Compound	Symmetry	System	experiment	Functional	Remark	Result
Ag6Ni6MnO14	R-3	-	-	PBE+U	-	computed lowest unoccupied minus highest occupied band energy on the Brillouin-zone sampling grid (can exceed the band gap, 0 if smaller than 0.1 eV) 0.00 eV
ordered W<sub>0.5</sub>Mo<sub>0.5</sub>S<sub>2</sub>	-	two-dimensional structure	-	BLYP	-	ionisation energy 5.6 eV
NaSbF6	Fm-3m	-	a = 8.184 Å (powder X-ray diffraction)	GGA-PBEsol	-	cell parameter a 8.416 Å; density 2.883 g/cm³; ⟨d<sub>NN</sub>⟩ 1.956 Å
RuSrO<sub>3</sub>	No. 140	+2.4% biaxial strain parallel to (001), zero out-of-plane strain	-	GGA-PBE	-	⟨d<sub>NN</sub>⟩ 2.141 Å; minimum distance from Sr to its nearest neighbors 2.614 Å; d<sub>max</sub> from Sr to its first coordination shell 3.090 Å
Cr<sub>5</sub>W<sub>2</sub>N<sub>7</sub>	No. 187	-	-	PET-OMat-S (machine-learned potential)	without LO-TO splitting	ω<sub>max</sub>(Γ) 614 cm^-1
SnZrMg<sub>4</sub>Si<sub>2</sub>N<sub>8</sub>	No. 1	-	-	GGA-PBE	-	electron band mass 0.36 m_0
MgSnO<sub>2</sub>	-	two-dimensional structure, biaxially strained in plane by +2%	-	GLLB-SC	doubtful	electron band mass 0.38 m_0
Sn<sub>3</sub>Cu<sub>5</sub>Au<sub>4</sub>	No. 156	-	-	GGA-PBEsol	-	atomic volume 16 Å³/atom
ordered SrSn<sub>0.5</sub>Ge<sub>0.5</sub>F<sub>4</sub>	No. 99	-	-	rVV10	-	computed electronic band gap 3.7 eV
SrCaNb2O6	P4/mmm	-	-	DFT-LDA	doubtful: it includes the strain energy of another functional's geometry	enthalpy of formation -3.4 eV per atom
half-Heusler BiNiMg	-	under an applied pressure of 3 GPa	-	DFT-LDA	-	softest optical mode frequency at q = 0 (negative if unstable) 172.3 cm^-1
SiO2	Imma	+1.6% biaxial strain in the (100) plane	unstrained SiO2 (amorphous, fused quartz): density 2200 kg/m³ (298 K)	GGA-PBE	-	cell parameter a 5.221 Å; length of lattice vector b 9.838 Å; lattice constant c 9.073 Å; density 1.713 g/cm³; ⟨d<sub>NN</sub>⟩ 1.627 Å; minimum distance from O to its nearest neighbors 1.625 Å
GaBNAs	P-6m2	-	-	PBEsol+D3(BJ)	doubtful: it relaxed to a cell whose proportions differ from the given one's by over 8%	enthalpy of formation 0.3 eV per atom
ordered PbS<sub>0.5</sub>Se<sub>0.5</sub>	No. 166	-	-	DFT-LDA	-	enthalpy of formation -0.6 eV per atom
PdCoGeSi	No. 99	-	-	DFT-LDA	-	computed electronic band gap 0.0 eV
VOCl	No. 59	+2.25% isotropic strain within the (001) plane	-	r2SCAN+D3(BJ)	doubtful	softest optical mode frequency at q = 0 (negative if unstable) -417.4 cm^-1